ScInAu$_2$F$_6$ (space group Fm$\bar{3}$m, no. 225) / PET-MAD-S 1.6 (machine-learned potential) (remark: without LO-TO splitting) / highest optical phonon frequency at Γ 471 1/cm
WMoCuAl$_5$ (space group P4/mmm, no. 123), +1.5% (110) biaxial strain / EAM (force field) / strain energy per atom 3.384 meV per atom / avg. in-plane stress (+ = tension) 2.075 GPa
bismuth orthotantalate (space group Cmmm, no. 65), relaxed from P2/m / DFT (PBE) / theoretical minimum direct energy gap 1.745 eV [measured: BiTaO4 (P-1): band gap 3.06 eV (powder, UV-vis diffuse reflectance)]
FeCuBr$_4$ (space group Cmmm, no. 65) / DFT (PBE) / net spin moment 0.71 μB/atom
Al$_8$CuNi$_6$Pt (space group Pmmm, no. 47) / SevenNet-l3i5 (machine-learned potential) / mean atomic volume 12.5 Å³ per atom
ScYN2 (space group P4/mmm) / PET-OMat-S (machine-learned potential) / mean atomic volume 13.2 Å³ per atom
ordered In$_{0.5}$Ga$_{0.5}$AlO$_3$ (space group R32, no. 155), R32 ordering, 100% unlike pairs / PBEsol+D3(BJ) / average electron effective mass 0.28 mₑ
ordered Mg$_{0.25}$Zn$_{0.75}$O (space group Pmm2, no. 25), (001) in-plane biaxial strain of -2% / PET-OMat-S (machine-learned potential) (remark: without LO-TO splitting) / highest optical phonon frequency at Γ 543 1/cm
AlBa2NbO6 (space group P4/mmm) / DFT (PBEsol) (remark: without LO-TO splitting) / highest optical phonon frequency at Γ 685 1/cm
B1 lithium hydride, +5.4% shear deformation between [110] and [001] / DFT (PBE) (remark: without LO-TO splitting) / highest optical phonon frequency at Γ 591 1/cm [measured: unstrained LiH (Fm-3m): highest zone-centre phonon 592 cm⁻¹ (zone-centre TO phonon)]
Hf$_2$WNbO$_8$ (space group Cm, no. 8) / DFT-LDA (remark: doubtful) / near-Fermi-level density of states (DOS, window half-width ≈ 0.4 eV) 0.227 states/eV per atom
ordered Mg$_{0.5}$Zn$_{0.5}$Te (space group P$\bar{4}$m2, no. 115), constrained to the CdZnTe$_2$ lattice / DFT (PBEsol) / theoretical minimum direct energy gap 1.527 eV